Computed values

In the lab, BiOI (P4/nmm) shows a volume of 24.16 Å³/atom (diffraction). With SevenNet-l3i5+D3(BJ) (machine-learned potential), we obtain for tetragonal BiOI (P4/nmm) a volume of 24 A^3/atom.

With DFT (PBE), we obtain for CsCl-type cobalt monosilicide a volume of 11 A^3/atom.

With DFT (PBEsol), we obtain for hexagonal niobium diboride (NbB2) (P63/mmc, hexagonal) (at 8 GPa) a volume of 9 A^3/atom.

Experiment gives Hg2GeSe4 (I-4) a volume of 25.87 Å³/atom (150 K, diffraction). With DFT-LDA, we obtain for orthorhombic Hg2GeSe4 (Ama2, orthorhombic) a volume of 26 A^3/atom.

When ZnS (R3m) is measured, the volume is 19.85 Å³/atom (15-layer polytype, diffraction). With PET-MAD-S 1.6 (machine-learned potential), we obtain for 15R-ZnS (R3m) a volume of 20 A^3/atom.

Calculations on orthorhombic Sn2LiC4 (Amm2, orthorhombic) with rev-vdW-DF2 yield a volume of 15 A^3/atom.

Experimentally, unstrained YAlO3 (P63/mmc) has a volume of 12.34 Å³/atom (diffraction). Calculations on hexagonal YAlO3 (P63/mmc) (-0.8% uniaxial strain along [1-100]) with MACE-MPA-0+D3(BJ) (machine-learned potential) yield a volume of 12 A^3/atom.

In experiments on Na3N (Pm-3m), the volume is 26.37 Å³/atom (293 K, diffraction). Calculations on hexagonal trisodium nitride (Na3N) (P63/mmc, hexagonal) with PET-OMAD-S (machine-learned potential) yield a volume of 16 A^3/atom.

Calculations on tetragonal Al4Ni3Pt (P4/mmm, tetragonal) with DFT (PBE) yield a volume of 13 A^3/atom.

Experiment gives Fe2O3 (C2/c) a volume of 10.07 Å³/atom (293 K, diffraction). Calculations on rhombohedral iron sesquioxide (Fe2O3) (R-3c, rhombohedral) with rigid-ion Morse (force field) yield a volume of 10 A^3/atom.

With SevenNet-0+D3(BJ) (machine-learned potential), we obtain for tetragonal Gd2SiWO8 (I-4, tetragonal) (at 4 GPa) a volume of 12 A^3/atom.

When Au (Fm-3m) is measured, the volume is 16.96 Å³/atom (diffraction). With r2SCAN meta-GGA, we obtain for Au (Fm-3m) a volume of 18 A^3/atom.